Computed values

Formula	Space group	System	measured	Functional	Remark	Result
Pb8SSe7	Amm2, No. 38	under uniaxial strain of +1% in the [100] direction	-	rev-vdW-DF2	-	largest S–ligand distance in the first coordination shell 3.170 Å; avg. transverse strain ε_T -0.062 %
cubic perovskite SrTaO3	Pm-3m	-	SrTaO3 (Pm-3m): a = 4.05 Å (film, 74 nm, FFT of cross-sectional TEM image)	GGA-PBE	-	mass density 7.839 g cm⁻³; average nearest-neighbor distance ⟨d_NN⟩ 2.200 Å; length of lattice vector a 4.063 Å; mean bond length between the Sr site and its 12 nearest neighbours 2.873 Å
TaVN2	P3m1	-2% uniaxial strain along [0001]	-	WC	-	density of states N(E) averaged over approximately E_F ± 0.4 eV 0.548 states/eV per atom
In3GaSbP3	R3m	-1.5% biaxial strain in the (0001) plane	-	DFT-LDA	-	strain energy 4.860 meV/atom; mean biaxial stress (tension positive) -2.023 GPa
HfZrB2	Pmc21, No. 26	-	-	PET-MAD-S 1.6 (machine-learned potential)	-	Voigt–Reuss–Hill shear modulus 134.2 GPa; E_VRH 313.0 GPa; Poisson's ratio (Voigt–Reuss–Hill average) 0.166; longitudinal acoustic velocity (polycrystalline average) 6.055 km/s; transverse acoustic velocity v_T in polycrystalline form 3.833 km/s; θ_D from elastic constants 530.7 K
HfZrS4	P-3m1, No. 164	under an applied pressure of 2 GPa	-	PBE+D3(BJ)	without LO-TO splitting	maximum zone-center phonon frequency (no LO-TO splitting) 355 cm^-1
CuRh2O4	Fd-3m, No. 227	under an applied pressure of 9 GPa	-	GGA-PBEsol	-	net spin moment 0.10 μB/atom
CdZnTe2	P3m1, No. 156	-	-	GGA-PBEsol	-	frequency of the lowest Γ-point optical mode (negative values denote imaginary frequencies) 30.87 cm^-1
B4N3P	Amm2, No. 38	-	-	r²SCAN+rVV10	doubtful	orientationally averaged effective hole mass (harmonic average) 0.448 m₀
NbP	I41md	-	C11 = 350 GPa (tetragonal non-centrosymmetric, single crystal, 77 K, ultrasound pulse-echo), C33 = 280 GPa (tetragonal, 1.8 K, ultrasound pulse-echo with density)	GGA-PBEsol	-	Voigt–Reuss–Hill shear modulus 109.8 GPa; E_VRH 279.1 GPa; C11 345.3 GPa; C12 175.0 GPa; C13 127.5 GPa; C33 293.7 GPa
NiAgSnSb	Pmn21, No. 31	-	-	DFT-LDA	-	density of states N(E) averaged over approximately E_F ± 0.2 eV 0.531 states/eV per atom
In3As2Sb	I-4m2, No. 119	-	-	DFT-LDA	-	atomic volume 29.2 Å3/atom
BST50	Amm2, No. 38	uniaxial [001] strain of +1.5%, laterally clamped	-	GGA-PBE	-	m_e* 0.66 m₀
FeAuNi2	R-3m, No. 166	-	-	SevenNet-0 (machine-learned potential)	-	bulk modulus B_0 136 GPa
CdZn5S5Se	P3m1, No. 156	+2% (11-20) biaxial strain, out-of-plane dimension fixed	-	GGA-PBE	-	strain energy 7.352 meV/atom; mean biaxial stress (tension positive) 2.780 GPa
ScBi2FeO6	R3, No. 146	-	-	SevenNet-l3i5 (machine-learned potential)	-	Voigt–Reuss–Hill shear modulus 45.70 GPa; E_VRH 119.5 GPa; C11 200.8 GPa; C12 109.1 GPa; C13 56.31 GPa; C33 131.3 GPa
Ba2BiNbO6	P4/mmm	at 12 GPa	-	GGA-PBE	-	volumetric strain -8.226 %
LuBiAl2O6	P4/mmm	-	-	GGA-PBE	-	atomic volume 10.4 Å3/atom
PbZnSeTe	R3m, No. 160	-	-	r²SCAN	-	atomic volume 29.4 Å3/atom
TiSi2O6	C2, No. 5	(001) biaxial strain, ε = +1.5%	-	rigid-ion Morse (force field)	-	strain energy 1.354 meV/atom; mean biaxial stress (tension positive) 0.956 GPa
NbAg	Cmmm, No. 65	in the MoAg lattice	-	optB88-vdW	-	density of states N(E) averaged over approximately E_F ± 0.2 eV 0.738 states/eV per atom
La2RuAlO6	R-3, No. 148	-	-	PET-OMat-S (machine-learned potential)	-	Voigt–Reuss–Hill shear modulus 63.30 GPa; E_VRH 170.2 GPa; C11 275.6 GPa; C12 157.3 GPa; C13 131.4 GPa; C33 251.9 GPa
Mo2SSe3	P-6m2, No. 187	-	-	PBE+D3(BJ)	-	ΔE vs. P3m1 order 1.147 meV/atom
1T-hafnium diselenide	-	(0001) biaxial strain, ε = -1.6%	unstrained HfSe2 (1T, P-3m1): smallest direct gap = 2.02 eV (reflectivity)	optB88-vdW	-	theoretical minimum direct energy gap 1.447 eV